Benchmark for A15 Ta3Au (Pm-3n)

Volume. Calculations give 17.42 Å³/atom with OFR2, 17.97 Å³/atom with PBE, 18.02 Å³/atom with CHGNet 0.3.0 (machine-learned potential), 17.52 Å³/atom with TM, 17.49 Å³/atom with rMS-RPBEl, 17.93 Å³/atom with PET-OMat-S (machine-learned potential), 17.67 Å³/atom with rev-vdW-DF2, 17.72 Å³/atom with HSE06, 16.93 Å³/atom with LDA, 17.17 Å³/atom with SCAN, 17.9 Å³/atom with r²SCAN-L, 17.68 Å³/atom with r2SCAN, 17.34 Å³/atom with PBEsol and 17.61 Å³/atom with r²SCAN+SOC. Experiment gives 17.78 Å³/atom (diffraction).

Band gap. Calculations give 0.00 eV with HSE06, 0.00 eV with HSE12, 0.00 eV with rSCAN, 0.00 eV with PBEsol+SOC, 0.00 eV with vdW-DF-C09, 0.00 eV with WC, 0.00 eV with r2SCAN, 0.00 eV with LDA, 0.00 eV with PBEsol, 0.00 eV with rMS-RPBEl, 0.00 eV with HISS, 0.00 eV with PBE, 0.00 eV with AM05 and 0.00 eV with PW91. Experiment gives 0 eV (A15, a metal, no gap).

Lattice constant a. Calculations give 5.21 Å with r2SCAN, 5.176 Å with PBEsol and 5.237 Å with PBE. Measurements give 5.224 Å (A15) and 5.222 Å (Cr3Si type).